Compound & Symmetry & Functional & Remark & Formation enthalpy [eV per atom] & measured \\
\hline
GeIrPt & F-43m, No. 216 & r2SCAN+rVV10 & doubtful: it includes the strain energy of another functional's geometry & -0.29 & - \\
zirconium tetrachloride & P2/c, No. 13 & PBEsol & doubtful: it includes the strain energy of another functional's geometry & -1.88 & formation enthalpy = -982 kJ/mol (298 K) \\
Ag3SI & Pm-3m & PBEsol & doubtful: it includes the strain energy of another functional's geometry & -0.04 & - \\
Cr2Cu3F12Na & Cmmm, No. 65 & PBE+U & - & -2.43 & - \\
Ba4Co2O9Sc2 & Fmmm, No. 69 & PBE+U & - & -2.92 & - \\
Ca3Sb4Zn4 & Immm, No. 71 & revPBE & doubtful: it includes the strain energy of another functional's geometry & -0.42 & - \\
ReS3SeV & P3m1, No. 156 & LDA & doubtful: it includes the strain energy of another functional's geometry & -0.71 & - \\
As3GaIn2 & Imm2, No. 44 & PBEsol & - & -0.23 & - \\
Pb2ZrTiO6 & P4/mcc & PBEsol & - & -2.47 & - \\
GeSi3O8 & P321 & TPSS & doubtful: it includes the strain energy of another functional's geometry & -2.57 & - \\
CaTiO3 & Cmcm & WC & doubtful: it includes the strain energy of another functional's geometry & -3.36 & CaTiO3 (Pnma): formation enthalpy = -1660.6 kJ/mol (298 K) \\
GeInNi2 & Fm-3m, No. 225 & RPBE & - & -0.01 & - \\
AlAsGaN & P3m1, No. 156 & r2SCAN & doubtful: it includes the strain energy of another functional's geometry & -0.42 & - \\
AlMgNaSe3 & C2/c, No. 15 & PBEsol & - & -0.87 & - \\
MoReS3Te & P3m1, No. 156 & r2SCAN & doubtful: it includes the strain energy of another functional's geometry & -0.49 & - \\
ordered Hf0.5Ti0.5O2 & P-4m2, No. 115 & LDA & - & -3.54 & HfTiO4 (orthorhombic alpha-PbO2 type, disordered, Pbcn): formation enthalpy = -2034 kJ/mol (powder, 298 K, oxide-melt solution calorimetry with tabulated oxide enthalpies) \\